First-principles data

| compound | space group | case | functional | remark | result | lab value |
|---|---|---|---|---|---|---|
| (101) IS4Ti2Y surface | P4/mmm, no. 123 | t_film = 12.4 Å | DFT (PBEsol) | - | specific surface energy 0.3 J/m2 | - |
| Pt3TeSe5 | P3m1 | neutral Se vacancy (site 1 of 5), 36-atom cell | rev-vdW-DF2 | - | density of states N(E) averaged over approximately EF ± 0.4 eV 0.312 states/eV per atom | - |
| STaTe | P-6m2, no. 187 | Nb replacing Ta (NbTa) (next to 6 Te), with 12.5% niobium | rev-vdW-DF2 | doubtful: the cells may differ in a second way, such as a distortion that only some of them made, so their differences needn't come from the stated change | density of states N(E) averaged over approximately EF ± 0.4 eV 0.787 states/eV per atom | - |
| B6Y | Pm-3m, no. 221 | - | DFT (PBEsol) | - | density of states N(E) averaged over approximately EF ± 0.2 eV 0.122 states/eV per atom | - |
| Au3La2Sb | Pmm2, no. 25 | neutral vacancy on the Sb sublattice (VSb), +1% biaxial strain in the (001) plane of the ordered structure, 24-atom supercell, referenced to the pure elements | PET-OMAD-S (machine-learned potential) | - | defect formation energy 1.8 eV | - |
| Al12Mo2TiW | P-1, no. 2 | - | DFT (PBEsol) | doubtful: it includes the strain energy of another functional's geometry | formation energy referenced to the C2/m phases of TiMoAl6 and WMoAl6 -15.76 meV atom⁻¹ | - |
| ordered PtS0.5SeTe0.5 | P3m1, no. 156 | ultrathin sheet, 1 layer thick | PBE+D3(BJ) | doubtful | EA 4.6 eV | - |
| 4H-CSi | - | B replacing C (BC) (site 1 of 2), -1.6% biaxial strain in the (0001) plane, 1/16 doping | DFT (PBEsol) | - | calculated largest Eg near the Fermi energy 1.205 eV; calculated HOMO-LUMO gap 0.000 eV | undoped CSi (4H, P63mc): band gap = 3.2 eV (298 K) |
| AlO4Ta | C2/m, no. 12 | - | DFT (PBEsol) | - | volume per atom 12 Å3/atom | volume = 11.73 Å³/atom (diffraction) |
| N2OSi2 | Cmc2_1, no. 36 | neutral vacancy on the N sublattice (VN), cell size N_atoms = 30 | DFT (PBEsol) | - | calculated largest Eg near the Fermi energy 1.794 eV; calculated HOMO-LUMO gap 0.610 eV | - |
| As3GaIn2 | I-4m2, no. 119 | - | HSE03 | - | calculated band gap 0.5 eV | - |
| (010) ordered Mg0.75Zn0.25O surface | C2/m, no. 12 | t_film = 6.0 Å | DFT (PBEsol) | - | EA 3.3 eV | - |
| (010) GeNa2O4Zn surface | C222_1, no. 20 | t_film = 7.7 Å | PBEsol+D3 | - | ionization energy 4.9 eV | - |
| Cd3SSe2 | P3m1, no. 156 | Al replacing Cd (AlCd) (site 6 of 6), 1 in every 18 substituted | DFT (PBEsol) | - | lattice parameter a 4.245 Å; lattice parameter c 20.76 Å; average bond length at the dopant site (4 nearest neighbors) 2.429 Å; relative change in mean atomic volume -0.267 % | - |
| Bi2STe2 | R3m, no. 160 | - | PBE+D3(BJ) | - | harmonic mean of the directional hole effective masses 0.154 m₀ | - |
| CdS | P63mc | - | DFT (PBE) | - | lattice parameter a 4.186 Å; lattice parameter c 13.65 Å; density 4.634 g cm⁻³; average nearest-neighbor distance 2.561 Å; minimum distance between any two atoms 2.560 Å | CdS (phase not stated): density = 4.82 g/cm³ (single crystal, hexagonal, class 6mm) |
| I4MnPb | R-3m, no. 166 | Br replacing I (BrI) (next to 3 Mn), 1 in every 16 substituted | r2SCAN+rVV10 | doubtful: it includes the strain energy of another functional's geometry | substitutional energy -0.4 eV | - |
| Hg2Te3Zn | C2, no. 5 | neutral Zn on the Te site (ZnTe) (4-fold site), (100) biaxial strain ε = -2% (indexed on the ordered crystal's axes), 24 atoms per cell | HSE06 hybrid DFT | - | calculated largest Eg near the Fermi energy 0.684 eV; calculated HOMO-LUMO gap 0.684 eV | - |
| (010) ordered In0.75Ga0.25P surface | Cm, no. 8 | t_film = 4.1 Å | HSE06@PBE | - | EA 3.4 eV | - |
| (100) In3Mg surface | I4/mmm, no. 139 | t_film = 4.6 Å | PET-OMat-S (machine-learned potential) | - | specific surface energy 0.5 J/m2 | - |
| ordered LiZnAs0.25P0.75 | P-43m, no. 215 | - | MACE-MPA-0 (machine-learned potential) | - | aggregate shear-wave velocity VS 3.284 km s⁻¹; elastic Debye temperature θD 427.7 K | - |
| Cl2ILi3 | I4/mmm, no. 139 | - | WC | - | electron effective mass m* 0.43 m₀ | - |
| (100) Ge2LaNi2 surface | I4/mmm, no. 139 | t_film = 8.3 Å | DFT (PBEsol) | - | density of states N(E) averaged over approximately EF ± 0.2 eV 0.651 states/eV per atom | - |
| HfSe4W | Cm, no. 8 | ultrathin sheet, 2L | DFT-LDA | - | calculated band gap 0.0 eV | - |